DFT results

Formula	Symmetry	Case	observed	Functional	Remark	Result
CHfNSc	P4/mmm	-	-	r²SCAN	-	average volume per atom 12.0 Å³/atom
TmOBr	P4/nmm	temperature: 300	-	r2SCAN+D4	-	c-axis lattice thermal conductivity at room temperature from the Boltzmann transport equation with r2SCAN 0.68 W/(m·K)
PdSe2	C2/c	-	PdSe2 (Pbca): thermal conductivity 25.35 W/(m K) (nanostructure, 7.2 nm, in the basal plane, 295 K, micro-Raman thermometry)	Boltzmann equation in r2SCAN	-	relative coherence contribution to the lattice thermal conductivity at room temperature (BTE, r2SCAN) 1.00 %; anisotropy factor κ_lat(max)/κ_lat(min) at room temperature from the BTE with the r2SCAN meta-GGA 2.33; lattice thermal conductivity along the least conductive direction at room temperature (BTE, r2SCAN) 4.92 W/(m·K); ⟨Γ/ω⟩ (phonon BTE, r2SCAN, 300 K) 0.60 %; Tr(κ_L)/3 (r2SCAN, T = 300 K) 8.3 W/(m·K)
C2NNbTi2	P6_3/mmc	(20-21) slab	-	GGA-PBEsol	-	specific surface energy 2.66 J/m^2
C15 Co2Hf	-	-	-	r²SCAN	-	net magnetization 0.68 μB/atom
Bi2Te3-type indium sesquitelluride	-	(01-12) slab	-	r2SCAN+rVV10	perhaps lowered by a distortion	specific surface energy 0.35 J/m^2
SeTe	P1	-	-	r²SCAN	-	density ρ 5.33 g/cc; energy above the lowest-energy combination of other phases 1 meV atom⁻¹; crystal binding energy relative to isolated atoms 2.41 eV per atom
ordered PtHg0.25Zn0.75	P4/mmm	-	-	GGA-PBEsol	-	electron-phonon resistivity ρ_e-ph at room temperature in the lowest-resistivity direction (SOC included) 3.72 μΩ-cm; resistivity anisotropy ρ_max/ρ_min with SOC 1.40; phonon-limited resistivity at 77 K from the Ziman formula, including spin-orbit coupling 0.93 μΩ-cm; relative temperature coefficient of the electron-phonon resistivity, d(ln ρ)/dT, at room temperature with spin-orbit coupling (SOC) 0.347 % per K; Drude electron collision time at room temperature with spin-orbit effects included 25.0 fs; ħω_p (PBEsol+SOC) 6.52 eV
langbeinite-type Cs2Mo3Ni2O12	-	temperature: 300	-	r2SCAN+U	-	r2SCAN+U BTE 4ph share of heat-carrying phonon scattering at room temperature 24.0 %; phonon mean free path at 50% cumulative lattice thermal conductivity at room temperature (BTE, r2SCAN+U) 22.2 nm
AsBC2	I-42d	-	-	r²SCAN	-	rigidity modulus 242 GPa; Young's modulus (Y) 545 GPa
Al2As4MgSi	I-42m	-	-	r²SCAN	-	computed min. direct gap 1.70 eV
GaSi3Te9Tl4	R-3m	-	-	r2SCAN+rVV10	-	formation energy -0.16 eV per atom